Computed values

Calculations on Co1 Hf1 Ru1 Zr1 (F-43m, no. 216) with PBEsol yield a net magnetic moment of 0.22 μB per atom.

With r2SCAN, we obtain for Al3 Fe4 Mn1 (P4/mmm, no. 123) (-1% axial strain in the [001] direction) (remark: doubtful: it relaxed to a cell whose proportions differ from the given one's by over 8%) a net magnetic moment of 1.51 μB per atom.

With LDA, we obtain for As1 Mn8 P2 Sb5 (Cm, no. 8) a net magnetic moment of 0.86 μB per atom.

With rev-vdW-DF2, we obtain for I6 Nb1 V1 (P-31m, no. 162) (-0.75% axial strain in the [11-20] direction) a net magnetic moment of 0.37 μB per atom.

Calculations on Co8 Cu2 Ga1 In5 (I4/mmm, no. 139) with PBEsol+SOC yield a net magnetic moment of 0.17 μB per atom.

Calculations on Co3 Pd1 Pt1 (Imm2, no. 44) with r2SCAN yield a net magnetic moment of 1.28 μB per atom.

With rev-vdW-DF2, we obtain for MoCo5Si4 (P4/mmm) a net magnetic moment of 0.21 μB per atom.

Calculations on Cr2Fe (Fmmm) with PBEsol+SOC yield a net magnetic moment of 0.58 μB per atom.

Calculations on anti-ThCr2Si2-type Gd2BiO2 ([001], [100] shear strain component = +1.5%) with r2SCAN yield a net magnetic moment of 2.80 μB per atom.

With TM, we obtain for Co4 Mn1 Pt1 (P2/m, no. 10) a net magnetic moment of 1.72 μB per atom.

With PBEsol, we obtain for PtMnPb2O6 (R-3) a net magnetic moment of 0.30 μB per atom.

With PBEsol+U, we obtain for Al1 F6 Ni1 Tl1 (P312, no. 149) (biaxially strained by +2.4% in the (0001) plane) a net magnetic moment of 0.22 μB per atom.

With LDA, we obtain for Fe2AlB2 MAB phase a net magnetic moment of 0.38 μB per atom. When Fe2AlB2 (Cmmm) is measured, the saturation moment per atom is 0.5 μB (orthorhombic AlFe2B2 type, powder, SQUID magnetometry).

Calculations on Mn1 Pd9 Ta2 (I4/mmm, no. 139) (ordered, space group I4/mmm, 56% unlike pairs) with r2SCAN yield a net magnetic moment of 0.42 μB per atom.

With r2SCAN, we obtain for D019 Fe3Ge (P63/mmc, no. 194) (parallel spins) a net magnetic moment of 1.96 μB per atom. As measured, Fe3Ge (ε (hexagonal), P63/mmc) has a saturation moment per atom of 1.65 μB.

Calculations on Hf1 O4 V1 (C2/m, no. 12) (biaxially strained by +0.8% in the (001) plane) with r2SCAN yield a net magnetic moment of 0.17 μB per atom.

With PBEsol, we obtain for Co1 Ta3 (Cmcm, no. 63) (same cell size and shape as Ta3Rh) a net magnetic moment of 0.24 μB per atom.

Calculations on Ba1 O4 Ru1 (I41/a, no. 88) with PBEsol (remark: not the ground state) yield a net magnetic moment of 0.33 μB per atom.

With vdW-DF, we obtain for Hf2Ti2Cr3N7 (R3m) (at 12 GPa) a net magnetic moment of 0.42 μB per atom.

With mBJ, we obtain for Cs2NaMnH6 (P-3m1) (-3% biaxial strain in the (0001) plane) a net magnetic moment of 0.20 μB per atom.

With r2SCAN+D3(BJ), we obtain for S4 Se2 V1 Zr2 (Cm, no. 8) a net magnetic moment of 0.11 μB per atom.

With vdW-DF-C09, we obtain for Cl12 Os1 S2 (C2/m, no. 12) (same cell size and shape as OsS2Br12) a net magnetic moment of 0.13 μB per atom.

Calculations on Er1 K1 S2 (P63/mmc, no. 194) with PBEsol yield a net magnetic moment of 0.75 μB per atom.

Calculations on Mn4IrPdNi2 (Cmmm) (at 10 GPa) with r2SCAN yield a net magnetic moment of 1.81 μB per atom.